First-principles data

compound; space group; case; theory; mean atomic volume [Å³ per atom]; observed
ZrO2; Pca21; -; SevenNet-l3i5 (machine-learned potential); 12; volume 11.28 Å³/atom (diffraction)
MgCu₂Te₂; R3̄m, no. 166; -; PET-OMAD-S (machine-learned potential); 22; -
Ba₆Sr₂MgCa₃; Imm2, no. 44; +0.75% axial strain in the [100] direction; HSE06; 54; -
Mg₂Zn₂STe₃; Pmm2, no. 25; +3% axial strain in the [100] direction; r²SCAN; 29; -
InGaAl2N4; I-4; +3% biaxial strain in the (001) plane; PBEsol; 12; -
YIn₃Cu₄O₈; R3̄m, no. 166; -; PET-OMAD-S (machine-learned potential); 14; -
ZnAt2; P-3m1; -; HSE06+D3; 35; -
MnAl2Pd9; P-3m1; -; PBEsol; 14; -
BeHgMg₂S₄; R3m, no. 160; -; r2SCAN-L; 21; -
In₂Al₄N₅P; P3m1, no. 156; -; LDA; 13; -
In₆NP₄As; P3m1, no. 156; at 0.5 GPa; optPBE-vdW; 25; -
RuPt₂; P3̄m1, no. 164; -; PET-OMAD-S (machine-learned potential); 14; -
YSH; P6̄m2, no. 187; -1.6% isotropic strain within the (112̄0) plane; r²SCAN; 15; -
Ta₂Al; I4/mmm, no. 139; -; r²SCAN; 17; -
AlB₂PAs₂; Imm2, no. 44; at 10 GPa; PBEsol; 15; -
CSi₅; Imm2, no. 44; -; r²SCAN; 16; -
IrPd₃In₄; P4/mmm, no. 123; -; r²SCAN; 17; -
Sn₆Si₃Ge; R3m, no. 160; -1% axial strain in the [112̄0] direction; LDA; 27; -
Ba2Pb2SbSe2Br; I4/mmm; -; HISS; 36; -
cubic BaFeO₃; -; at 1.5 GPa; PBEsol; 12; BaFeO3 (R3m) at ambient pressure: volume 13.08 Å³/atom (293 K, diffraction)
BaSrAgBi; F4̄3m, no. 216; at 6 GPa; HSE06; 30; -
HfSn₃O₈; P4̄m2, no. 115; -1.5% axial strain in the [001] direction; r²SCAN; 14; -
TaNbAs₂P₂; P1̄, no. 2; -; PET-MAD-S 1.6 (machine-learned potential); 17; -
Ca₃PdAs₄; Immm, no. 71; -; PBEsol; 24; -
HfTiNi4; F-43m; -; HSE12s; 13; -
Ba₂S₃; Cmc2₁, no. 36; -; r²SCAN; 30; -
Fe₂Ga; I4/mcm, no. 140; -; PBEsol; 12; -
Hg₂PbGeP₄; I4̄, no. 82; -; WC; 24; -
InAlMo₂O₈; P3̄m1, no. 164; -0.5% isotropic strain within the (0001) plane; PBEsol; 16; -
WAlS₄; C2/m, no. 12; -; PET-MAD-S 1.6 (machine-learned potential); 19; -
KTlS₃; Cmc2₁, no. 36; -; r²SCAN; 27; -
SiSn; P63mc; -1% biaxial strain in the (0001) plane; HSE06; 27; -